crystal & symmetry & functional & remark & result & lab value \\
\hline
BrSbSr4Te2 & I4/mmm & r²SCAN+rVV10 & - & average QTAIM charge of Sr 1.47 e; average QTAIM charge of Sb -1.99 e; average QTAIM charge of Te -1.50 e; average QTAIM charge of Br -0.89 e & - \\
GeMn2Rh & F-43m & r2SCAN & - & Mn 3d projected DOS at the Fermi level (states/eV per Mn atom) 0.36; Rh 4d projected DOS at the Fermi level (states/eV per Rh atom) 0.41; Ge 4s projected DOS at the Fermi level (states/eV per Ge atom) 0.043; Ge 4p projected DOS at the Fermi level (states/eV per Ge atom) 0.31 & - \\
InLa3MnS7 & P63 & r2SCAN & - & Mn NQCC (absolute value) 3.26 MHz; position of the highest-frequency peak in the manganese NQR spectrum 0.979 MHz; EFG V_zz (In) -2.95 ×10²¹ V/m²; η of the EFG at In 0.00; In NQCC (absolute value) 55.1 MHz; position of the highest-frequency peak in the indium NQR spectrum 9.18 MHz & - \\
Rh5In4Ga & P4/mmm & r2SCAN & - & nearest-neighbour bond length d(Rh–Ga) 2.62 Å; nearest-neighbour bond length d(Rh–In) 2.75 Å & - \\
AgBr6Cu & P-1 & r²SCAN+rVV10 shifted to the HSE06 gap & - & RI (long-wavelength limit) 2.82; high-frequency dielectric constant ε_∞ 7.98; refractive index n (λ = 589 nm) 1.89; long-wavelength birefringence 1.980; optical anisotropy Δn (589 nm) 1.833; photon energy at which the direct absorption coefficient reaches 1 μm⁻¹ 1.22 eV & - \\
Hf2TiSe6 & C2/m & r²SCAN+rVV10 & - & elastic modulus c44 29.3 GPa; elastic modulus c55 33.6 GPa; elastic modulus c66 23.5 GPa; elastic modulus c15 15.4 GPa; elastic modulus c25 8.3 GPa; elastic modulus c35 27.3 GPa & - \\
Ag2Ga7Pd2 & C2/m & r2SCAN & - & bulk elastic modulus 96 GPa & - \\
IrSi2Y2 & P4/mbm & r2SCAN & - & N(E_F) with SOC 0.49 per eV per atom; atomization energy per atom with SOC 5.78 eV/atom & - \\
ThHTeI & R3m & r²SCAN+rVV10 shifted to the HSE06 gap & - & RI (long-wavelength limit) 2.65; high-frequency dielectric constant ε_∞ 7.01; refractive index n (λ = 589 nm) 2.89; long-wavelength birefringence 0.063; optical anisotropy Δn (589 nm) 0.107; V_d 7.3 & - \\
AlHSnSr & P3m1 & r2SCAN & - & hydrostatic pressure coefficient of the energy gap 11.3 meV/GPa; computed ∂E_g/∂(ln V) -0.47 eV; computed a_V (lowest direct gap) 0.25 eV; bulk modulus (K) 41.7 GPa & - \\
CHf3Ir & Cmcm & r2SCAN & - & Hf 5d projected DOS at the Fermi level (states/eV per Hf atom) 0.89; Ir 5d projected DOS at the Fermi level (states/eV per Ir atom) 0.43; C 2p projected DOS at the Fermi level (states/eV per C atom) 0.13 & - \\
PtTiZn & P63/mmc & r2SCAN & - & slope of ln(magnetic moment) vs. ln(volume) 2.93; bulk modulus (K) 167 GPa & - \\
Pt2AuIn & I4/mmm & r2SCAN & - & volume per atom 16.8 Å^3/atom & - \\
FeMn3Mo2 & P63/mmc & r2SCAN & - & ρλ product along the least favorable axis 20.3 ×10⁻¹⁶ Ω m²; degree of spin polarization of the current -2 % & - \\
Ti4SnTe8 & F-43m & HSE06 & - & computed band gap E_g 0.12 eV & - \\
AgBiO8Se2 & I-4 & r2SCAN & - & CBM effective mass 0.66 m0 & - \\
C18H12ClCu2N4O2 & Ama2 & r²SCAN+rVV10 & - & a-axis hole mass m_h,a 6.7 m0; hole effective mass along c 18 m0; hole mass along the b-axis 24 m0 & - \\
B4CaRh & Cmmm & r2SCAN & - & density of states at the Fermi level 0.12 per eV per atom & - \\
Pr2ScRhO6 & P21/c & r2SCAN & - & nearest-neighbour bond length d(Rh–O) 2.05 Å; nearest-neighbour bond length d(Sc–O) 2.07 Å; nearest-neighbour bond length d(Pr–O) 2.38 Å & - \\
Na2HfTe3 & C2/m & r²SCAN+rVV10 shifted to the HSE06 gap & - & RI (long-wavelength limit) 2.87; high-frequency dielectric constant ε_∞ 8.26; refractive index n (λ = 589 nm) 4.25; long-wavelength birefringence 0.260; optical anisotropy Δn (589 nm) 1.065; photon energy at which the direct absorption coefficient reaches 1 μm⁻¹ 1.96 eV & - \\
AgBa4GaS6 & P21/c & r²SCAN+rVV10 & - & E_hull 0.0 meV per atom; atomisation energy per atom 4.69 eV/atom; calculated density 4.71 g/cm^3 & - \\
Cr3Ni6Rh2 & P-1 & r2SCAN & - & electron occupation of the 3d subshell per chromium atom 5.0; DOS-weighted average of E − E_F over occupied Cr 3d states -2.26 eV; electron occupation of the 3d subshell per nickel atom 8.8; DOS-weighted average of E − E_F over occupied Ni 3d states -2.02 eV; electron occupation of the 4d subshell per rhodium atom 8.3; DOS-weighted average of E − E_F over occupied Rh 4d states -3.30 eV & - \\
CaCuO2 & Cmmm & r2SCAN & - & shear modulus G 43.2 GPa; Young's modulus E 116 GPa; Poisson's ratio 0.35; calculated density 4.80 g/cm^3; bulk modulus (K) 120 GPa; A^U 16 & CaCuO2 (P4/mmm): bulk modulus = 96 GPa \\
In2IrNd & Cmcm & r2SCAN & 4f levels left out & computed band gap including spin-orbit coupling 0.00 eV & - \\